DFT results

Within PBEsol, marcasite-type RuAs2 [Pnnm] is found to have an electron effective mass m* of 0.72 m₀.

KSb2NbO6 [P4mm] was studied in PBE+D3(BJ) (remark: doubtful), where its calculated energy band gap equals 0.74 eV.

Experiment gives unstrained SrTiO3 (Pm-3m) a volume of 11.91 Å³/atom (diffraction). cubic SrTiO3 [Pm-3m] (-1% [001] uniaxial strain) was studied in AM05, where its volume equals 11.8 A^3/atom.

HfTe2 [P-3m1] was studied in vdW-DF-cx, where its mean density of states in a window of roughly ±0.2 eV centred on EF equals 0.284 states/eV per atom.